{"formula": "SrPtAs", "sg": "P63/mmc", "xc": "DFT-LDA", "length of lattice vector a [angstrom]": 4.213, "c-axis length [angstrom]": 8.775, "crystallographic density D_x [g cm⁻³]": 8.805, "average distance from each atom to its closest neighbor [angstrom]": 2.714, "shortest interatomic distance [angstrom]": 2.433, "observed": "a = 4.245, c = 8.951 Å (single crystal, 298 K, single-crystal X-ray diffraction)"}
{"formula": "PdTaNbS6", "sg": "Cm", "case": "sheet, 2 layers", "xc": "r²SCAN+D3(BJ)", "cleavage energy E_cl [J/m2]": 0.45}
{"formula": "In2GaAl2As5", "sg": "R3m", "case": "(11-20) surface, 8.3 Å film", "xc": "AM05", "EA [eV]": 3.83}
{"formula": "rhombohedral nickel monoselenide", "xc": "GGA-PBE", "remark": "doubtful: it includes the strain energy of another functional's geometry", "formation energy from the elements [eV atom⁻¹]": -0.27, "observed": "NiSe (phase not stated): formation enthalpy -74.893 kJ/mol"}
{"formula": "3R-gallium monoselenide", "case": "neutral gallium monovacancy (VGa) (site 2 of 2), biaxially strained by -1% in the (0001) plane, cell of 28 atoms", "xc": "PBE+D3(BJ)", "mean outward NN displacement Δr around the defect [angstrom]": -0.363, "largest displacement magnitude among host-lattice atoms [angstrom]": 1.255}
{"formula": "W3S4Se2", "sg": "Cm", "xc": "MACE-MPA-0+D3(BJ) (machine-learned potential)", "volume per atom [Å³ per atom]": 18.4}
{"formula": "NbMoS2Se2", "sg": "P-6m2", "case": "neutral niobium monovacancy (VNb), 24 atoms per supercell, pure elements as reference", "xc": "SevenNet-l3i5 (machine-learned potential)", "remark": "doubtful: it includes the strain energy of another functional's geometry", "defect formation enthalpy ΔH_f [eV]": 5.17}
{"formula": "Na3Ba2SrP3", "sg": "Amm2", "xc": "PBE+D3", "remark": "doubtful: the cell isn't fully relaxed", "volume per atom [Å³ per atom]": 27.4}
{"formula": "Sn3PbO4", "case": "neutral Sn vacancy (site 2 of 2) in a sheet, 32-atom cell", "xc": "PBE+D3(BJ)", "remark": "doubtful", "EA [eV]": 4.25}
{"formula": "HfZr3Al4N8", "sg": "P-3m1", "xc": "GGA-PBEsol", "N(E) within ~0.4 eV of E_F [states/eV per atom]": 0.234}
{"formula": "HfO2", "sg": "Pca21", "case": "(100) surface, 5.3 Å film", "xc": "HSE03", "remark": "doubtful: the cells may differ in a second way, such as a distortion that only some of them made, so their differences needn't come from the stated change", "computed band-gap energy [eV]": 5.29, "observed": "bulk HfO2 (monoclinic, P21/c): band gap 6.0 eV (approximate)"}
{"formula": "rock-salt TiN", "sg": "Fm-3m", "case": "(001) surface, 8.4 Å film", "xc": "AM05", "N(E) within ~0.2 eV of E_F [states/eV per atom]": 0.534}
{"formula": "GeBi2SeTe3", "sg": "R3m", "xc": "vdW-DF-C09", "volume per atom [Å³ per atom]": 31.0}
{"formula": "copper(II) metavanadate", "sg": "P-1", "xc": "r²SCAN+D3(BJ)-ATM", "highest spin moment of any atom [μB]": 0.649, "observed": "ordered moment 0.7 μB (triclinic, for Cu, 0 K, powder neutron diffraction with NMR extrapolation)"}
{"formula": "InBiGaAlSb4", "sg": "I-4", "case": "(100) surface, 15.9 Å film", "xc": "GGA-PBEsol", "remark": "doubtful: the cell's symmetry or starting geometry may have kept it from a lower structure", "surface energy σ [J/m2]": 0.33}
{"formula": "InGaAs2", "sg": "P3m1", "xc": "GGA-PBE", "volume per atom [Å³ per atom]": 26.6}
{"formula": "Zn6P3I2Br", "sg": "P31m", "xc": "GGA-PBEsol", "volume per atom [Å³ per atom]": 24.6}
{"formula": "rutile-type tungsten(IV) oxide(100) surface", "case": "10.0 Å thick", "xc": "AM05", "N(E) within ~0.2 eV of E_F [states/eV per atom]": 0.320}
{"formula": "Na2Li2Ba3SrH12", "sg": "P-4m2", "case": "neutral lithium monovacancy (VLi), supercell of 40 atoms", "xc": "GGA-PBE", "mean outward NN displacement Δr around the defect [angstrom]": 0.076, "largest displacement magnitude among host-lattice atoms [angstrom]": 0.388}
{"formula": "LuScY2O6", "sg": "Cm", "xc": "MACE-MPA-0 (machine-learned potential)", "remark": "doubtful: the cell and its end members may not have kept one structure", "mixing energy relative to ScYO3 and LuYO3 in the Cm structure [meV per atom]": 12.62}
{"formula": "MnAu4(110) surface", "sg": "I4/m", "case": "4.6 Å thick", "xc": "DFT-LDA", "N(E) within ~0.2 eV of E_F [states/eV per atom]": 0.323, "spin polarization around the Fermi energy [%]": -12.18, "highest spin moment of any atom [μB]": 3.851}
{"formula": "ScInGa2O6", "sg": "P-3m1", "case": "Zn substituting for Ga, 1 in 6", "xc": "GGA-PBEsol", "net spin magnetic moment per cell [μB]": 1.001, "highest spin moment of any atom [μB]": 0.195}
{"formula": "1T-TiS2", "sg": "P-3m1", "xc": "r²SCAN+rVV10", "remark": "doubtful", "N(E) within ~0.4 eV of E_F [states/eV per atom]": 0.131}
{"formula": "CuAlCr4S8", "sg": "I-4m2", "xc": "PBE0", "computed maximum gap around the Fermi energy [eV]": 2.238, "computed highest occupied to lowest unoccupied eigenvalue gap [eV]": 2.238, "highest spin moment of any atom [μB]": 2.826, "observed": "CuAlCr4S8 (orthorhombic distorted breathing pyrochlore, Imm2): ordered moment 2.2 μB (for Cr, 2 K, powder neutron diffraction)"}
{"formula": "Ti2PdZn(110) surface", "sg": "P4mm", "case": "9.0 Å thick", "xc": "GGA-PBE", "surface energy σ [J/m2]": 1.59}
{"formula": "alpha-quartz germanium(IV) oxide(0001) surface", "sg": "P3121", "case": "9.4 Å thick", "xc": "DFT-LDA", "ionisation energy [eV]": 8.39}
{"formula": "γ-dimagnesium silicate", "xc": "MACE-MPA-0 (machine-learned potential)", "G_Hill [GPa]": 109.1, "Hill-averaged Young's modulus [GPa]": 267.1, "elastic constant C11 [GPa]": 285.6, "elastic constant C12 [GPa]": 98.96, "elastic constant C44 [GPa]": 121.2, "Poisson's ratio (Voigt–Reuss–Hill average)": 0.224, "observed": "shear modulus 119 GPa (single crystal, Brillouin scattering), C11 327 GPa (single crystal, Brillouin scattering), C12 112 GPa (ringwoodite, single crystal, 298 K, adiabatic), C44 126 GPa (ringwoodite, single crystal, 298 K, adiabatic); Mg2SiO4 (orthorhombic, Pnma): Young's modulus 201 GPa (polycrystal, 293 K, isotropic average from single-crystal data), Poisson's ratio 0.239 (293 K, polycrystal average from single-crystal data)"}
{"formula": "NiPtO4", "sg": "P2/m", "case": "2D form, thickness 1 layer", "xc": "rev-vdW-DF2", "average distance from each atom to its closest neighbor [angstrom]": 1.923, "thickness t measured between outermost atomic centres [angstrom]": 1.940, "length of lattice vector a [angstrom]": 2.983, "unit-cell edge length b [angstrom]": 5.155}
{"formula": "PdCoSi4", "sg": "P4/mmm", "case": "substitutional iron impurity at the palladium site (FePd), 1 in every 4 substituted", "xc": "PET-OMat-S (machine-learned potential)", "substitution energy [eV]": -0.11}
{"formula": "Mg2SnS3(010) surface", "sg": "Immm", "case": "13.7 Å thick", "xc": "r²SCAN", "ionisation energy [eV]": 4.40}
{"formula": "rubidium auride", "sg": "Pm-3m", "case": "substitutional platinum impurity at the gold site (PtAu), 6.25% Pt doping", "xc": "GGA-PBEsol", "length of lattice vector a [angstrom]": 4.014, "average distance from the impurity site to the 8 nearest atoms [angstrom]": 3.411, "ΔV/V (per-atom volumes) [%]": -1.146}
{"formula": "Ni2Cu3", "sg": "R-3m", "xc": "PET-OMat-S (machine-learned potential)", "formation energy from the elements [eV atom⁻¹]": 0.00}